CdS (P6_3mc), at 12 GPa by Stillinger-Weber (force field) -> volume per atom 21.1 A^3/atom; vs experimental value: CdS (F-43m) at ambient pressure: volume = 24.81 Å³/atom (diffraction)
In3Al2As2Sb3 (R3m) by PBE -> volume per atom 31.1 A^3/atom
Ca2Y2CP2 (P-6m2) by PBEsol -> density 3.276 g/cm^3, average nearest-neighbor distance 2.627 Å, a 4.090 Å, c-axis length 11.61 Å, mean distance between the phosphorus site and the 6 closest atoms 2.869 Å
NbWO5 (Pmmm) by SevenNet-0 (machine-learned potential) -> volume per atom 14.3 A^3/atom
PbBiSbTe4 (I-4m2) by r2SCAN -> density 6.927 g/cm^3, average nearest-neighbor distance 3.105 Å, a 6.294 Å, c-axis length 12.69 Å, mean distance between the lead site and the 6 closest atoms 3.176 Å
GaTe, isolated sheet by PBEsol -> calculated lowest direct band-gap energy E_dir 1.982 eV
Ti2RuFeO6 (R3) by PBE (remark: doubtful) -> density of states within about 0.2 eV of the Fermi energy 0.444 states/eV per atom
AgIn (C2/m), -1.5% biaxial strain in the (001) plane by LDA -> density of states within about 0.2 eV of the Fermi energy 0.302 states/eV per atom, ⟨v_F⟩ 11.90 10⁵ m/s, mean biaxial stress (tension positive) -1.693 GPa
Sr2PdO3 (Immm), +1% uniaxial strain along [001] by PET-OMat-S+D3(BJ) (machine-learned potential) (remark: without LO-TO splitting) -> highest Γ-point phonon frequency 631 1/cm
PtNiSi2 (Pmc2_1), +3% shear strain between [100] and [010] by PBEsol -> average nearest-neighbor distance 2.312 Å, shortest Si nearest-neighbour distance 2.285 Å, longest Si–X distance (X = first-shell neighbor) 2.787 Å
Cs2Pb2Cl3I3 (P-4m2) by PBE -> directionally averaged hole effective mass (harmonic mean) 0.266 m0
ScNbInC (P-6m2) by PBE -> calculated energy band gap 0.00 eV
HfTi3O8 (Cmmm), -3% biaxial strain in the (100) plane by SevenNet-l3i5+D3(BJ) (machine-learned potential) -> volume per atom 10.5 A^3/atom
Si by PBE -> calculated energy band gap 0.62 eV; vs experimental value: band gap = 1.17 eV (indirect)
Mg2CdZn3O6 (P3m1) by MACE-MPA-0 (machine-learned potential) -> Hill-averaged shear modulus G_H 64.76 GPa, Hill-averaged Young's modulus 170.8 GPa, elastic constant C11 255.3 GPa, elastic constant C12 111.9 GPa, elastic constant C13 100.5 GPa, elastic constant C33 280.5 GPa
WSeTe (P-6m2) by GW (G₀W₀@LDA) (remark: doubtful) -> calculated lowest direct band-gap energy E_dir 1.011 eV
cubic BaTiO3 (Pm-3m), -1.5% biaxial strain in the (001) plane by MACE-MPA-0 (machine-learned potential) -> strain energy 5.967 meV atom⁻¹, mean biaxial stress (tension positive) -5.008 GPa
rock-salt LaAs (Fm-3m) by PBE (remark: without LO-TO splitting) -> highest Γ-point phonon frequency 120 1/cm
BaSiO3 (Amm2), -1% biaxial strain in the (001) plane by RPBE -> strain energy 1.814 meV atom⁻¹, mean biaxial stress (tension positive) -2.108 GPa
Mg8Cr2Ir15 (C2/m) by PBE -> magnetization M 0.00 μB per atom
Ag2InGaTe4 (Fmm2) by PET-OMAD-S (machine-learned potential) (remark: without LO-TO splitting) -> highest Γ-point phonon frequency 204 1/cm
Zr4SeTe7 (P3m1) by LDA -> volume per atom 28.3 A^3/atom
MnFeCo6 (P4/mmm) by MEAM (force field) -> volume per atom 11.2 A^3/atom
PtNi3Al4 (P4/mmm) by AM05 -> density of states within about 0.2 eV of the Fermi energy 0.411 states/eV per atom
Ge4Si3C (Cm), -3.6% biaxial strain in the (001) plane, other dimensions held by r2SCAN -> average nearest-neighbor distance 2.133 Å, shortest Si nearest-neighbour distance 1.921 Å, longest Si–X distance (X = first-shell neighbor) 2.356 Å
SnSi4C5 (P3m1), +1.5% biaxial strain in the (0001) plane by PBEsol -> strain energy 7.673 meV atom⁻¹, mean biaxial stress (tension positive) 7.096 GPa
Y2MnNiPb2 (P-4m2) by PET-OMat-S (machine-learned potential) -> Hill-averaged shear modulus G_H 29.78 GPa, Hill-averaged Young's modulus 78.08 GPa, elastic constant C11 108.5 GPa, elastic constant C12 39.71 GPa, elastic constant C13 51.80 GPa, elastic constant C33 118.8 GPa
HfZrTi2O8 (Cmm2), -1% uniaxial strain along [100] by PET-MAD-S 1.6 (machine-learned potential) (remark: without LO-TO splitting) -> highest Γ-point phonon frequency 807 1/cm
Cd3AsSb (Cmme) by PET-MAD-S 1.6 (machine-learned potential) -> frequency of the lowest Γ-point optical mode (negative values denote imaginary frequencies) -46.93 1/cm
HgSn2 (Fm-3m) by PBEsol -> formation energy from the elements 0.07 eV atom⁻¹
Zn2SSe (P3m1) by PBEsol -> formation energy from the elements -0.72 eV atom⁻¹
Li2ClI (Amm2) by LDA -> calculated energy band gap 3.22 eV